Compound, Symmetry, Case, lab value, Method, Remark, Result
NpSn3, #123, -, -, HSE06 hybrid DFT, -, net spin moment 0.00 Bohr magnetons per atom
La2YScO6, #14, -, -, MACE-MPA-0+D3(BJ) (machine-learned potential), -, atomic volume 14.2 Å³ per atom
Hf2PtS6, #164, -, -, r2SCAN+D3(BJ), -, C13 12.42 GPa; C33 36.54 GPa; C44 12.94 GPa; Poisson's ratio (Hill) 0.218
CoFeAs, #129, -, -, DFT (PBEsol), -, vt (polycrystal) 2.916 km/s; Debye temperature derived from elastic moduli 425.0 K
Pt2SnGeSe2, P21, -4.5% biaxial strain in the (001) plane, -, GLLB-SC, -, theoretical minimum direct band gap 1.025 eV
La3FeO6, #36, magnetic moments reversed on every other (001) plane, -, WC, -, largest local spin magnetic moment μ_spin 3.685 μB
MgAl2O4 spinel, -, uniaxially strained by +0.75% along [111], unstrained MgAl2O4 (Fd-3m): volume 9.45 Å³/atom (diffraction), DFT (PBEsol), -, atomic volume 9.6 Å³ per atom
Mn2Co21B6, #225, ε_biax = +0.75% in the (001) plane, -, r2SCAN meta-GGA, -, net spin moment 1.25 Bohr magnetons per atom
C6H14N2, #14, -, -, HSE06+D3, -, theoretical minimum direct band gap 5.849 eV; harmonic mean of the directional hole effective masses 2.143 m_0
Ti3MoC3N, R3m, "-2.25% biaxial strain in the (10-10) plane, other dimensions held", -, r2SCAN meta-GGA, doubtful, strain energy 24.13 meV atom⁻¹
ordered K2LiAl0.5Ga0.5P2, #23, ε_biax = +0.75% in the (001) plane, -, Hartree-Fock, -, theoretical Eg 8.01 eV
HfTa4C3N, #8, uniaxially strained by -0.5% along [100], -, TPSS, -, theoretical Eg 0.00 eV